According to r2SCAN-L, Pd5AuIn6 (P2/m) has a density of states N(E) averaged over approximately EF ± 0.4 eV of 0.330 states/eV per atom. At the LDA level, CdSc₂Se₄ (No. 141) shows a calculated maximum gap around the Fermi energy of 0.247 eV and a calculated gap between the highest occupied and lowest unoccupied levels of 0.247 eV. According to LDA, Pd substituting for Ni (site 1 of 4) in IrPt4Ni7 (P-3m1) (14.3% Pd) has a density of states N(E) averaged over approximately EF ± 0.4 eV of 1.528 states/eV per atom, a spin polarization near the Fermi level of -29.92 %, a total spin magnetic moment of the cell of 3.86 Bohr magnetons and a largest single-site spin moment (m_max) of 0.705 Bohr magnetons. According to LDA, a neutral zinc vacancy (site 2 of 3) in HgTe₄Zn₃ (No. 6) (pure-element reservoirs, 32-atom supercell) (remark: doubtful: it includes the strain energy of another functional's geometry) has an energy of formation of 2.23 eV. According to r²SCAN, CCo₂FeSc (No. 123) has a mean atomic volume of 11.1 Å^3/atom. According to r2SCAN+D3(BJ), AlS₃Si (No. 162) has a ΔHf of -0.98 eV atom⁻¹. At the HSE06 level, the (100) surface of FeIr2 (C2/m) (9.3 Å film) (remark: not the ground state; doubtful: it includes the strain energy of another functional's geometry) shows a surface energy σ of 2.83 J m-2. At the PBEsol level, F₄O₂Rb₂Te (No. 87) (remark: without LO-TO splitting) shows a highest Γ-point phonon frequency of 804 cm⁻¹. At the r2SCAN+D3(BJ) level, a 2D form of HfSe₈TaTi₂ (No. 8) (2-layer) shows a density of states N(E) averaged over approximately EF ± 0.2 eV of 0.379 states/eV per atom. At the OFR2 level, a neutral oxygen interstitial in BiFeO₄ (No. 65) (pure-element reservoirs, 24-atom supercell) (remark: doubtful: it includes the strain energy of another functional's geometry) shows an energy of formation of -0.14 eV. According to r²SCAN, a neutral phosphorus vacancy (site 2 of 2) in beta-KP₂SbSe₆ (40-atom host supercell) has a total spin magnetic moment of the cell of 1 Bohr magnetons and a largest single-site spin moment (m_max) of 0.391 Bohr magnetons. According to PBEsol, a neutral Sc-on-Mn antisite in ScMnRh6 (Pmmm) (32-atom cell) has a density of states N(E) averaged over approximately EF ± 0.4 eV of 1.026 states/eV per atom, a spin polarization near the Fermi level of 5.13 %, a total spin magnetic moment of the cell of 2.623 Bohr magnetons and a largest single-site spin moment (m_max) of 2.866 Bohr magnetons. According to TM, AgCu₃Pd₂(101) (No. 123) (d_slab = 11.4 Å) has a density of states N(E) averaged over approximately EF ± 0.2 eV of 0.307 states/eV per atom. According to r²SCAN, Ge substituting for P (site 4 of 4) in In7P4As3 (P1) (1 in 8) has a lattice parameter along the a axis of 4.216 Å, a cell parameter along the b axis of 9.554 Å, a c-axis lattice parameter of 10.43 Å, an average distance from the dopant site to its 4 nearest neighbors of 2.610 Å and a volume change per atom of 0.857 %. According to optB86b-vdW, a film with its surfaces parallel to the (101) planes of LaRu₂Sb₂ (approximately 8 Å thick, indexed in the ordered unit cell, with Bi on the outermost Sb sites) has a work function of 4.43 eV. According to r²SCAN, InN₂Sc(010) (No. 26) (d_slab = 12.2 Å) has a conduction band minimum below the vacuum level of 3.87 eV. According to HISS, the (010) surface of ZnSnO3 (Pnc2) (3.9 Å film) has a calculated smallest direct gap of 3.160 eV. Measurements on bulk ZnSnO3 (R-3) find an optical gap of 3.7 eV (at an unstated temperature, by optical absorption). According to r²SCAN, a neutral B interstitial in Zr3N2 (R-3c) (30-atom cell) has a density of states N(E) averaged over approximately EF ± 0.4 eV of 0.405 states/eV per atom. According to HSEsol, a sheet of Po2Bi2S (R-3m) (1 layer) has a calculated smallest direct gap of 1.218 eV. According to r2SCAN+SOC, the (11-20) surface of La2AuZnSi2 (P-6m2) (6.4 Å film) has a density of states N(E) averaged over approximately EF ± 0.2 eV of 0.514 states/eV per atom. At the HSE12s level, CoFe₅(112̄0) (No. 164) (d_slab = 4.0 Å) (remark: doubtful: it includes the strain energy of another functional's geometry) shows a surface energy σ of 1.98 J m-2. At the PBEsol level, Fr₂I₅Na₃ (No. 12) shows a ΔHf of -1.49 eV atom⁻¹. At the PBEsol level, GePdRuSi (No. 31) shows a G_VRH of 96.21 GPa, a Young's modulus (Voigt–Reuss–Hill average) of 247.4 GPa, a Voigt-Reuss-Hill Poisson ratio ν_VRH of 0.286, a longitudinal wave velocity of the polycrystalline aggregate of 6.011 km/s, a polycrystalline shear wave velocity of 3.293 km/s and a θD from elastic constants of 449.1 K. At the PBEsol level, Bi substituting for Sn in HfRh6Sn (P4/mmm) (1 in 4) shows a substitution energy E_sub of 0.98 eV. At the r²SCAN level, tantalum substituting for hafnium in AgHfPd₂ (No. 123) (1 out of 8) shows a lattice parameter along the a axis of 3.405 Å, a c-axis lattice parameter of 5.787 Å, an average distance from the dopant site to its 10 nearest neighbors of 2.785 Å and a volume change per atom of -0.510 %. According to LDA, Sb substituting for Se in MgPb2S2Se (P3m1) (1 in 4) has a substitution energy E_sub of 2.37 eV. At the HSEsol level, Zn substituting for Ge (site 1 of 2) in Pt2Ge (P31m) (1 in 18) shows a density of states N(E) averaged over approximately EF ± 0.4 eV of 0.205 states/eV per atom. At the HSE06 level, aluminum substituting for zinc (site 2 of 3) in Ba₂In₃SnZn₄ (No. 115) (1 out of 16) shows a density of states N(E) averaged over approximately EF ± 0.4 eV of 0.352 states/eV per atom. According to PBEsol, a neutral silicon vacancy in MgRhSi₂ (No. 63) (pure-element reservoirs, 32-atom supercell) has an energy of formation of 1.63 eV. At the DD-RSH-CAM level, Ag₂MgSSe₃Si (No. 8) shows a calculated maximum gap around the Fermi energy of 2.364 eV and a calculated gap between the highest occupied and lowest unoccupied levels of 2.364 eV. According to PBEsol, HfMg₂Pt₃(101̄0) (No. 164) (d_slab = 11.8 Å) has a work function of 3.86 eV. According to HSE12s, NbPd₆Pt₂(001) (No. 12) (d_slab = 11.8 Å) has a work function of 4.97 eV.